Computed values

Within DFT-r2SCAN, gadolinium orthotantalate (#13) ((001) biaxial strain, ε = +1%) is found to have a largest single-site spin moment (m_max) of 6.929 μB, a strain energy of 2.070 meV/atom and a ⟨σ∥⟩ (tension positive) of 2.575 GPa.

Within LDA+U, CaVZnF6 (#149) is found to have a largest single-site spin moment (m_max) of 2.638 μB.

Within PBEsol+D3(BJ), orthorhombic copper metagermanate (uniaxial strain ∥ [010]: -1%) (remark: not the ground state) is found to have a largest single-site spin moment (m_max) of 0.584 μB.

nickel orthogermanate (#227) (biaxially strained by +2% in the (001) plane, cell otherwise fixed) was studied in mTASK, where its largest single-site spin moment (m_max) equals 1.741 μB. Experiment gives unstrained Ni2GeO4 (cubic, Fd-3m) an ordered moment of 2.2 μB (for Ni, 4.2 K).

FeNO2F6 (Cmmm) (at 6 GPa) was studied in r²SCAN+D3(BJ), where its largest single-site spin moment (m_max) equals 2.355 μB.

Within OFR2, BaCoSO (#11) is found to have a largest single-site spin moment (m_max) of 2.217 μB. In the lab, BaCoSO (orthorhombic, BaZnSO type, Cmcm) shows an ordered moment of 2.75 μB (for Co, neutron powder diffraction).

Within DFT-r2SCAN, Cu4Fe2SiGeS8 (Pm) is found to have a largest single-site spin moment (m_max) of 3.318 μB.

AgCuF6 (R-3) (+1.2% biaxial strain in the (11-20) plane) was studied in PBEsol+U (remark: doubtful: a missing or small moment may come from starting with too little spin, or none), where its largest single-site spin moment (m_max) equals 0.003 μB.

chromium(IV) oxide (#225) (same cell size and shape as WO2) was studied in DFT-PBEsol, where its largest single-site spin moment (m_max) equals 2.314 μB.

VPbO2 (#166) was studied in DFT-HSE06, where its largest single-site spin moment (m_max) equals 1.700 μB.

ZrV2S4Se2 (#164) ((0001) biaxial strain, ε = -1.5%) was studied in HISS, where its largest single-site spin moment (m_max) equals 1.735 μB.

Within AM05+U+SOC, MnHg3Se4 (#111) is found to have a largest single-site spin moment (m_max) of 4.505 μB and a maximum absolute local orbital moment of 0.006 μB.

Ta2SnVS8 (#25) was studied in HISS, where its largest single-site spin moment (m_max) equals 1.808 μB.

Within DFT-HSE06, Rb2V2BrCl5 (#38) (remark: not the ground state; doubtful: the run may have ended in a false, metastable or unconverged electronic or spin state) is found to have a largest single-site spin moment (m_max) of 2.086 μB.

Within DFT-r2SCAN, MnSnF6 (R-3) (remark: not the ground state) is found to have a largest single-site spin moment (m_max) of 4.432 μB.

stannite-type CuMn2InSe4 (I-42m) was studied in LDA+U+SOC, where its largest single-site spin moment (m_max) equals 4.503 μB and its maximum absolute local orbital moment equals 0.007 μB.